{"formula": "C54 TiGe2", "sg": "Fddd", "case": "(001) surface, 6.6 Å film", "xc": "DFT (LDA)", "density of electronic states g(E) within roughly 0.2 eV on either side of the Fermi level [states/eV per atom]": 1.080}
{"formula": "GaAlNP", "sg": "No. 160", "case": "Ga-site Zn, 1 in 7", "xc": "DFT-PBE", "substitution energy [eV]": 0.25}
{"formula": "perovskite BaZrS3", "sg": "Pnma", "case": "(001) surface, 10.4 Å film", "xc": "DFT-PBE", "E_vac − E_VBM [eV]": 5.67}
{"formula": "Sc4In2GaAlN8", "sg": "No. 8", "xc": "WC", "cell volume per atom [Å3/atom]": 11.1}
{"formula": "SnGePCl", "sg": "No. 31", "xc": "rev-vdW-DF2", "wavenumber of the lowest-lying optical phonon at the Brillouin zone centre (negative if imaginary) [cm^-1]": -37.27}
{"formula": "zinc-blende GaP", "sg": "F-43m", "case": "(110) surface, 11.7 Å film", "xc": "DFT-PBE", "nearest-neighbor distance averaged over all atoms [Å]": 2.362, "z_max − z_min of the slab's atomic positions [Å]": 10.16, "minimum interatomic distance [Å]": 2.343}
{"formula": "wurtzite magnesium telluride", "case": "neutral vacancy on the Mg sublattice, under -0.75% of biaxial strain in the (0001) plane, 36-atom cell", "xc": "DFT-PBE", "highest spin moment of any atom [μ_B]": 0.200}
{"formula": "SnZnSe2", "sg": "No. 160", "xc": "PBE+D3(BJ)", "enthalpy of formation [eV per atom]": -0.40}
{"formula": "ordered Ge0.5Si0.5O2", "sg": "No. 20", "xc": "DFT-r2SCAN", "enthalpy of formation [eV per atom]": -2.37}
{"formula": "CsCl-type SiCo(110) slab", "sg": "No. 221", "case": "9.8 Å film", "xc": "DFT-PBE", "surface formation energy [J m⁻²]": 0.87}
{"formula": "alpha-PbO2-type germania(001) slab", "case": "7.3 Å film", "xc": "DFT-PBEsol", "calculated lowest direct band-gap energy E_dir [eV]": 2.004, "expt.": "bulk GeO2 (rutile, P42/mnm): band gap = 4.68 eV (10 K, optical absorption)"}
{"formula": "LuInTa2O8", "sg": "No. 3", "xc": "DFT-PBEsol", "polycrystalline shear modulus in the Voigt-Reuss-Hill approximation [GPa]": 63.59, "VRH-averaged elastic modulus E [GPa]": 168.7, "highest Γ-point phonon frequency of the simulation cell [cm^-1]": 803.7, "enthalpy of mixing ΔH_mix from the P2/c end members InTaO4 and LuTaO4 [meV atom⁻¹]": 8.968, "Hill-averaged Poisson ratio": 0.327, "speed of sound (longitudinal, polycrystalline) [km/s]": 5.290}